Calculated properties

When GaAl3P2Sb2 in P-4m2 (+1% uniaxial strain along [001]) is calculated with rev-vdW-DF2, the V/N is 25 Å³/atom.
When BaAuInGe2 in I-4m2 (on the lattice of BaAuAgGe2) is calculated with LDA, the computed band-gap energy is 0.0 eV.
We ran HSE06 on intermetallic Ag₂CuIn in No. 139 (remark: doubtful) and found that its average v_F is 13.56 10⁵ m/s.
We ran mTASK on wurtzite BeO in P63mc (+6.75% shear strain between [1-100] and [11-20]) and found that its computed minimum direct band gap is 10.06 eV. When unstrained BeO (P63mc) is measured, the band gap is 10.59 eV (ground-state structure, not zinc-blende; at Γ).
When gallium vanadate in No. 12 is calculated with HSE12, the direction-averaged hole mass m_h (harmonic mean) is 1.661 m0, the arithmetic mean of the Voigt and Reuss shear moduli is 62.04 GPa, the VRH-averaged elastic modulus E is 162.5 GPa, the maximum zone-centre vibrational frequency of the computational cell is 1029 1/cm, the Voigt-Reuss-Hill Poisson ratio ν_VRH is 0.309 and the speed of sound (longitudinal, polycrystalline) is 7.033 km/s.
When lanthanum copper osmium silicide (La₂CuOsSi₆) in No. 38 is calculated with LDA (remark: doubtful: it includes the strain energy of another functional's geometry), the formation energy per atom is -0.6 eV/atom.
When MgNi2In in P4/mmm is calculated with rev-vdW-DF2, the formation energy per atom is -0.2 eV/atom.
When intermetallic LaYGaSn in No. 38 is calculated with r2SCAN, the D(E) averaged from about 0.2 eV below to about 0.2 eV above E_F is 0.764 states/eV per atom, the average v_F is 2.926 10⁵ m/s, the direction-averaged Drude plasma frequency is 2.912 eV and the orientationally averaged ρλ figure of merit is 20.96 10⁻¹⁶ Ω m².
We ran M06-SX on yttrium lead tin oxide (Y₂PbSnO₆) in No. 148 (constrained to the La₂PbSnO₆ lattice) and found that its computed band-gap energy is 4.3 eV.
When Sc3Pd2Au in P4/mmm is calculated with r²SCAN+rVV10, the formation energy per atom is -0.9 eV/atom.
When Ta2RhSi2 in P4/mbm is calculated with PBEsol, the D(E) averaged from about 0.2 eV below to about 0.2 eV above E_F is 0.593 states/eV per atom, the arithmetic mean of the Voigt and Reuss shear moduli is 104.0 GPa, the VRH-averaged elastic modulus E is 271.7 GPa, the c11 is 368.2 GPa, the c12 is 155.2 GPa and the c13 is 196.5 GPa.
We ran HSE06 on GeSi3 in P-6m2 (-3% biaxial strain in the (0001) plane) and found that its computed minimum direct band gap is 1.988 eV.
We ran r2SCAN on zirconium tantalum vanadium germanide (ZrTaV₂Ge₂) in No. 99 and found that its D(E) averaged from about 0.4 eV below to about 0.4 eV above E_F is 0.452 states/eV per atom and its maximum zone-centre vibrational frequency of the computational cell is 327.3 1/cm.
We ran PBEsol on cesium gold gallium hydride (Cs₂AuGaH₆) in No. 8 and found that its V/N is 19 Å³/atom.
When BiSb₃Ge₂O₁₀ in No. 1 is calculated with PBEsol, the average high-frequency dielectric constant is 5.185 and the zero-frequency electronic refractive index (directional average) is 2.277.
When rubidium silver fluoride (RbAgF₅) in No. 12 is calculated with PBEsol, the formation energy per atom is -1.5 eV/atom.
When scheelite-type BaWO4 in I41/a (+3.6% shear strain between [110] and [001]) is calculated with PET-OMat-S (machine-learned potential) (remark: without LO-TO splitting), the ω_max(Γ) is 869 1/cm. In the lab, unstrained BaWO4 (scheelite, I41/a) shows a highest zone-centre phonon of 926 cm⁻¹ (single crystal, 300 K, Raman scattering).
We ran PBEsol on tin titanium oxide (Sn₂TiO₄) in No. 164 and found that its softest optical mode frequency at q = 0 (negative if unstable) is -179.5 1/cm, its average high-frequency dielectric constant is 6.384, its zero-frequency electronic refractive index (directional average) is 2.527 and its linear birefringence (e-ray index minus o-ray index) is 0.171.
When intermetallic HfZrPt₂Ga₄ in No. 38 is calculated with r2SCAN, the density ρ is 11.69 g/cc, the ⟨d_NN⟩ is 2.600 angstrom, the lattice parameter a is 6.413 angstrom, the b is 4.230 angstrom, the unit-cell parameter c is 9.836 angstrom and the Zr–neighbour distance averaged over the 17 closest atoms is 3.146 angstrom.
When intermetallic HfAuMg₂ in No. 216 is calculated with SevenNet-l3i5 (machine-learned potential), the bulk modulus K is 91 GPa.
When barium strontium niobium oxide (Ba₃SrNb₂O₉) in No. 164 ((0001) biaxial strain, ε = -2.4%) is calculated with r2SCAN (remark: without LO-TO splitting), the ω_max(Γ) is 842 1/cm.
We ran BLYP on Fe2MnPd in Cmmm (remark: not the ground state) and found that its net spin moment is 2.3 μB per atom.
When HfCl₂Br₂ in No. 13 is calculated with r²SCAN+D3(BJ), the V/N is 30 Å³/atom.
We ran r²SCAN+rVV10 on mercury(II) cyanamide in No. 14 (uniaxial strain ∥ [001]: +2.4%, transverse dimensions constant) and found that its ⟨d_NN⟩ is 1.435 angstrom, its shortest center-to-vertex distance in the N coordination polyhedron is 1.187 angstrom and its longest N–neighbour distance in the first coordination sphere is 1.282 angstrom.
We ran r²SCAN+D3(BJ) on sodium hexafluorozirconate in No. 162 and found that its formation energy per atom is -3.6 eV/atom.
We ran PBEsol+DMFT on palladium diphosphide in No. 15 and found that its largest long-lived d-shell local moment in the paramagnetic state is 0.000 μB and its highest instantaneous on-site magnetic moment of the d electrons is 0.771 μB.
We ran r2SCAN on intermetallic Ca₂RuZn₆ in No. 164 and found that its phonon-limited basal-plane resistivity at 300 K is 38.78 micro-ohm cm, its phonon-induced electrical resistivity in the c direction at 300 K is 36.77 micro-ohm cm, its λ is 0.456 and its electronic mean free path ℓ at 300 K is 5.354 nm.
When In₄GaP₂As₃ in No. 44 ((001) biaxial strain, ε = +1%) is calculated with HISS, the computed band-gap energy is 1.2 eV.
We ran r2SCAN on MgPd5 in Cmmm (at 3 GPa) and found that its V/N is 15 Å³/atom.
When Co4N in Pm-3m (+2% uniaxial strain along [111]) is calculated with PBEsol (remark: without LO-TO splitting), the ω_max(Γ) is 649 1/cm.
When CaCu₂GeTe₄ in No. 121 ((100) biaxial strain, ε = -2.4%) is calculated with HSE06, the softest optical mode frequency at q = 0 (negative if unstable) is 23.70 1/cm.
When intermetallic AgAuIn₂ in No. 164 is calculated with HSE06, the softest optical mode frequency at q = 0 (negative if unstable) is 75.61 1/cm.